Simulation summary

Q: What does r2SCAN give for MoInF6 (Fm-3m)?
A: The atomic volume is 18 Å^3/atom.

Task: estimate the r2SCAN+D3(BJ) result for CS14 (R-3m).
Answer: atomic volume 26 Å^3/atom
In experiments on CS14 (R-3m), the volume is 25.30 Å³/atom (diffraction).

Task: estimate the r2SCAN result for MoRu3 (Pmm2) (-1% strain applied along the [010] axis).
Answer: atomic volume 14 Å^3/atom

Q: What does r2SCAN give for Cu2HgSnS4 (I-42m) (-3% strain applied along the [100] axis)?
A: The atomic volume is 21 Å^3/atom.

Q: What does PET-MAD-S 1.6+D3(BJ) (machine-learned potential) give for cubic zinc dioxide?
A: The atomic volume is 10 Å^3/atom.

Q: What does PET-OMAD-S (machine-learned potential) give for MgGeTe2 (P4/mmm)?
A: The atomic volume is 26 Å^3/atom.

Q: What does PBEsol give for Ba3Fe2SnO9 (P-3m1)?
A: The atomic volume is 13 Å^3/atom.

Task: estimate the HSE06 result for NaCa2GaO4 (I-42m).
Answer: atomic volume 15 Å^3/atom

Q: What does r2SCAN give for Ti3MoAl2 (P-3m1)?
A: The atomic volume is 16 Å^3/atom.

Q: What does HSE06 give for FePdNi (I4mm)?
A: The atomic volume is 13 Å^3/atom.

Task: estimate the PBEsol result for Na4UO5 (I4/m) (+2.25% uniaxial strain along [001]).
Answer: atomic volume 13 Å^3/atom

Task: estimate the vdW-DF3-opt1 result for TiTa2S2Se4 (P3m1).
Answer: atomic volume 21 Å^3/atom